Computed values

Experimentally, LiCrO2 (R-3m) has an ordered moment of 2.68 μB (for Cr, neutron diffraction). According to WC, O3-lithium chromium oxide (remark: not the ground state) has a highest spin moment of any atom of 2.687 μB.
According to r²SCAN+rVV10, a Fe-on-Ru substitution (FeRu) in ruthenium copper oxide (RuCuO4) (Pnc2) (1 of 4 replaced) has a highest spin moment of any atom of 2.424 μB.
According to DFT-HSE06, potassium neodymium sulfide (KNdS2) (R-3m) has a highest spin moment of any atom of 2.977 μB.
According to DFT-PBEsol, a (010) slab of strontium nickel fluoride (SrNiF4) (thickness ≈ 7 Å, indices referred to the ordered cell) (remark: not the ground state) has a highest spin moment of any atom of 1.666 μB.
As measured, Sr2ScRuO6 (P21/c) has an ordered moment of 1.97 μB (for Ru, 3 K, neutron powder diffraction). According to TASK, strontium scandium ruthenium oxide (Sr2ScRuO6) (C2/m) (remark: not the ground state) has a highest spin moment of any atom of 2.119 μB.
At the DFT-r2SCAN level, VP2O7 (P1) shows a highest spin moment of any atom of 0.784 μB.
At the DFT-HSE06 level, Bi substituting for Ca in Ca2Nb2O7 (C2/m) (1 in 6) (remark: doubtful: the result may have an error that comes from the set-up or the analysis) shows a highest spin moment of any atom of 0.195 μB.
At the r²SCAN+rVV10 level, Y2CrMnO6 (P21/c) (remark: not the ground state) shows a highest spin moment of any atom of 3.417 μB.